DFT results

GaCr3S6 (P3m1, no. 156) by r²SCAN → K0 76 GPa
MgTi2(PO4)3 (R-3c, no. 167) by HSE06 (remark: the magnetic order is undecided) → total magnetic moment per atom 0.06 μB/atom
Sc5AlSe4 (I4/m, no. 87) by r²SCAN → K0 79 GPa
Y3Pd (Pnma) by r²SCAN → E_f -0.48 eV/atom
LaBi2O4Br (P4/mmm, no. 123) by derived from G0W0 from HSE06 → G₀W₀ quasiparticle gap opening relative to HSE06 0.61 eV
Na2NbH6 (P-62m) by r²SCAN → ρ 2.84 g/cc, E_hull (compound itself excluded from the hull) 2 meV/atom, atomisation energy per atom 2.74 eV/atom, DOS(EF) 0.21 per eV per atom
CrTaO4 (I41md, no. 109) by HSE06 → theoretical band gap 4.03 eV; vs experiment: CrTaO4 (alloy, P42/mnm): band gap = 2.82 eV (UV-vis diffuse reflectance)
sigma-Ni2P2O7 by r2SCAN+U → theoretical direct gap Eg^dir 4.26 eV
Si2BP (I-42d, no. 122) by AMSET (on r2SCAN's bands) → μe in the photovoltaic cell 1280.2 cm²/Vs, hole mobility in the cell 1345.9 cm²/Vs
Ta3Ga2 (P4/mbm, no. 127) by r²SCAN → K0 201 GPa
SmRh2Ge2 (I4/mmm) by r²SCAN (remark: 4f moments left out) → total magnetic moment per atom 0.00 μB/atom
Co8Ge (I4/mmm, no. 139) by r²SCAN → ρ 9.00 g/cc, E_hull (compound itself excluded from the hull) 48 meV/atom, atomisation energy per atom 4.61 eV/atom, DOS(EF) 0.63 per eV per atom
RbZnCl3 (Cmc21, no. 36) by r2SCAN+rVV10 → K0 15 GPa
delafossite CuAlO2 (R-3m, no. 166) by HSE06 → theoretical band gap 3.49 eV
Ca3Ag4Al7 (Immm, no. 71) by r²SCAN → ρ 4.35 g/cc, E_hull (compound itself excluded from the hull) 57 meV/atom, atomisation energy per atom 3.33 eV/atom, DOS(EF) 0.41 per eV per atom
Ag2TeS3 (Cc) by r²SCAN → total magnetic moment per atom 0.00 μB/atom